## MgCoGa2 in Pnma, no. 62
r2SCAN results
volume: 15.1 Å³/atom

## HfV9O25 in P-1, no. 2
r2SCAN+U results
volume: 12.7 Å³/atom

## MnFeRhSb2(PO4)6 in R3
r2SCAN+U results
volume: 12.6 Å³/atom

## CsAg2CdAlS4 in P2/c, no. 13
r2SCAN+rVV10 results
volume: 29.6 Å³/atom

## CsThSbTe in R3m, no. 160
r2SCAN+rVV10 results
volume: 41.5 Å³/atom

## SnMoO4F2 in P-1, no. 2
r2SCAN+rVV10 results
volume: 12.1 Å³/atom

## Cd4(SH)S3Cl in P21/m
r2SCAN+rVV10 results
volume: 23.7 Å³/atom

## Ag3Zn2Ga in P21/m, no. 11
r2SCAN results
volume: 16.0 Å³/atom

## BaRu2Sb2 in I4/mmm, no. 139
r2SCAN+rVV10 results
volume: 24.1 Å³/atom

## beta-HgCrO4
r2SCAN results
volume: 15.0 Å³/atom

## Th7Ni3 in P63mc, no. 186
r2SCAN results
volume: 25.9 Å³/atom
measured: volume = 26.23 Å³/atom (diffraction)

## LaVO4 in P21/c
r2SCAN results
volume: 13.9 Å³/atom
measured: volume = 13.91 Å³/atom (diffraction)

## BaBe2As2 in P-3m1
r2SCAN+rVV10 results
volume: 20.5 Å³/atom

## Y2CuScO6 in P-1, no. 2
r2SCAN results
volume: 12.2 Å³/atom

## RbTaTeO6 in Imma, no. 74
r2SCAN results
volume: 15.1 Å³/atom

## Sr5Rh16O32 in Cm, no. 8
r2SCAN results
volume: 14.0 Å³/atom

## Hg4Ti6Ta4O25 in P-1, no. 2
r2SCANh results
volume: 12.6 Å³/atom

## MgIn2Se2S2 in Imma, no. 74
r2SCAN+rVV10 results
volume: 23.7 Å³/atom

## Be4TiN4 in P2/c, no. 13
r2SCAN results
volume: 7.9 Å³/atom

## LaAuN2 in P2/m, no. 10
r2SCAN results
volume: 17.2 Å³/atom

## Mg24HgZn7O32 in Pm-3m, no. 221
r2SCAN results
volume: 9.6 Å³/atom

## Zr3Ti3W4S20 in P3
r2SCAN+rVV10 results
volume: 20.6 Å³/atom

## CsRbSc4Hf6N12 in P2/m
PBEsol results
volume: 12.8 Å³/atom

## Ni2Cu7Be8Pb in P4/nmm, no. 129
PBEsol results
volume: 10.7 Å³/atom